CuAu-ordered Ga2SbAs (P-4m2), +1.12% shear strain between [110] and [001] | LDA (remark: without LO-TO splitting) | highest zone-center phonon frequency: 246 cm⁻¹
tetragonal hafnium niobium oxide HfNbO4 (I4_1/a, No. 88) | MACE-MPA-0 (machine-learned potential) (remark: without LO-TO splitting) | highest zone-center phonon frequency: 628 cm⁻¹
orthorhombic MgZnSiO4 (Imma, No. 74) | rigid-ion Morse (force field) (remark: without LO-TO splitting) | highest zone-center phonon frequency: 885 cm⁻¹
monoclinic calcium vanadium oxide CaV2O6 (C2/m, No. 12), P = 1.5 GPa | PBE (remark: without LO-TO splitting) | highest zone-center phonon frequency: 975 cm⁻¹ [measured: CaV2O6 (C2/m) at ambient pressure: highest zone-centre phonon 958 cm⁻¹ (powder, Raman spectroscopy)]